compound; symmetry; case; functional; remark; result; experiment
Al₃S₄; C2/m, no. 12; -; OFR2; -; atomic volume 17.4 Å3/atom; -
Pb2CdSn3S6; C2/m; -; PET-OMAD-S (machine-learned potential); -; minimum optical phonon frequency ω_min at the Γ point (imaginary modes negative) 28.19 1/cm; -
Ca₃CoC₄; C2/m, no. 12; -; PBEsol; -; "average DOS within approximately ±0.2 eV of the Fermi level 0.306 states/eV per atom; arithmetic mean of the Voigt and Reuss shear moduli 33.88 GPa; Young's modulus E in the Hill approximation 88.55 GPa; Poisson's ratio (Hill) 0.307; polycrystalline longitudinal sound velocity 6.189 km/s; polycrystalline shear wave velocity 3.268 km/s"; -
chalcopyrite CdSiAs2; I-42d; at 1 GPa; HSE06; -; atomic volume 23.6 Å3/atom; -
URh₂Si₂; I4/mmm, no. 139; ε_biax = +2.4% in the (110) plane; PBEsol; -; net magnetic moment μ 0.00 Bohr magnetons per atom; -
In₂GaBAs₄; I4̄2m, no. 121; -; TM; -; theoretical smallest valence-to-conduction band gap at the same k-point 0.148 eV; -
InGa₅P₂As₄; Pm, no. 6; ε_biax = +1.2% in the (001) plane; HSE06; -; "a 7.045 angstrom; b 4.060 angstrom; lattice constant c 9.795 angstrom; volumetric mass density 4.890 g/cm³; mean NN distance 2.439 angstrom; shortest center-to-vertex distance in the P coordination polyhedron 2.380 angstrom"; -
LaCu₂BiO₂Se₂; P4mm, no. 99; -; PBEsol; doubtful: the gap is so narrow that the bands may be inverted; electron effective mass 0.17 m₀; -
TaSn; I4/mmm, no. 139; lattice parameters set to VSn values; vdW-DF-cx; -; "average DOS within approximately ±0.2 eV of the Fermi level 0.811 states/eV per atom; Fermi velocity averaged over the Fermi surface 3.889 10⁵ m/s"; -
Ge2Si2C; Imm2; -3.6% biaxial strain in the (100) plane, other dimensions held; GFN1-xTB (tight binding); -; "average DOS within approximately ±0.2 eV of the Fermi level 0.097 states/eV per atom; strain energy 36.49 meV/atom; average in-plane normal stress (+ tensile, − compressive) -9.537 GPa"; -
In6AlSb7; R3m; -; PBEsol; -; atomic volume 33.9 Å3/atom; -
TaNb₂CN₂; P3m1, no. 156; -; PET-OMat-S (machine-learned potential); -; formation energy from the elements -0.89 eV per atom; -
CoPd₃; Pmmn, no. 59; spin spiral, turn angle 90°; AM05; -; net magnetic moment μ 0.00 Bohr magnetons per atom; CoPd3 (alloy, Fm-3m): saturation moment per atom = 0.85 μB (magnetic induction)
Mn₂PdNiSb₂; R3m, no. 160; ε_biax = -1% in the (0001) plane; PBEsol; -; (0001) out-of-plane strain 1.002 %; -
Sr₃AsClBr₂; P4/mmm, no. 123; -; TM; -; formation energy from the elements -2.05 eV per atom; -
TiMo; Fd3̄m, no. 227; -; HSE06; -; theoretical energy band gap 0.00 eV; -
CdBH5; C2/c; -; PBEsol; -; atomic volume 9.6 Å3/atom; -
VTiMoS₆; P3m1, no. 156; lattice parameters set to WTiMoS₆ values; r2SCAN+D3(BJ); -; net magnetic moment μ 0.11 Bohr magnetons per atom; -
ZrMoWO₈; Cm, no. 8; ε_[010] = +1.5%, uniaxial; HSE06; -; theoretical smallest valence-to-conduction band gap at the same k-point 4.224 eV; -
Au12In3Sn; P4/mmm; -; PBEsol; -; formation energy from the elements -0.09 eV per atom; -
Sc₂GeN; P6₃/mmc, no. 194; -; OFR2; -; atomic volume 15.1 Å3/atom; -
NiFe₂Se₄; C2/m, no. 12; ε_biax = -0.75% in the (001) plane; r2SCAN; -; "average DOS within approximately ±0.2 eV of the Fermi level 0.588 states/eV per atom; degree of spin polarisation around EF 11.97 %; maximum local spin moment 3.022 Bohr magnetons; strain energy 0.860 meV/atom; average in-plane normal stress (+ tensile, − compressive) -0.994 GPa"; -
TaGe; P6₃/mmc, no. 194; -; PBEsol; -; "average DOS within approximately ±0.2 eV of the Fermi level 0.485 states/eV per atom; Fermi velocity averaged over the Fermi surface 5.934 10⁵ m/s; E − E(P213) 171.2 meV/atom"; -
K₅AuAs₂; R3̄m, no. 166; -; revM11; -; theoretical energy band gap 5.40 eV; -
MnRh₂SO₈; P2/m, no. 10; -; r2SCAN; -; S-site bond length averaged over the 6 nearest neighbours 1.703 angstrom; -
NpCo2; R-3m; -; PBEsol; -; "average DOS within approximately ±0.4 eV of the Fermi level 2.068 states/eV per atom; maximum local spin moment 2.026 Bohr magnetons"; NpCo2 (Laves phase, Fd-3m): ordered moment = 0.5 μB (polycrystal, for Np, 5 K, field-induced ferromagnetic state above 25 kOe, neutron diffraction)
TlCdSbBr₆; P312, no. 149; -; r2SCAN; -; "C13 12.56 GPa; C33 15.11 GPa; C44 6.83 GPa; Poisson's ratio (Hill) 0.350; polycrystalline longitudinal sound velocity 2.248 km/s; polycrystalline shear wave velocity 1.080 km/s"; -
Mg₃HfTi₂Ag₆; Cmmm, no. 65; ε_[100] = -1%, uniaxial; HISS; -; "average DOS within approximately ±0.4 eV of the Fermi level 0.391 states/eV per atom; degree of spin polarisation around EF 6.95 %; maximum local spin moment 1.294 Bohr magnetons"; -
WCo₂; C2/m, no. 12; -; r2SCAN; -; "a 8.092 angstrom; b 3.585 angstrom; lattice constant c 5.144 angstrom; volumetric mass density 14.06 g/cm³; mean NN distance 2.491 angstrom; conventional unit cell angle β 107.3 degrees"; -
Cu₆Pd₂BiSb; P6̄m2, no. 187; lattice parameters set to Cu₆In₂BiSb values; BLYP; doubtful: the k-mesh, or the interpolation on it, may be too coarse; average DOS within approximately ±0.2 eV of the Fermi level 0.337 states/eV per atom; -
Co₂AgCu; Cm, no. 8; -; EAM (force field); -; B0 135 GPa; -
NaLi₂MoF₆; R3̄, no. 148; -; SevenNet-l3i5 (machine-learned potential); -; atomic volume 12.8 Å3/atom; -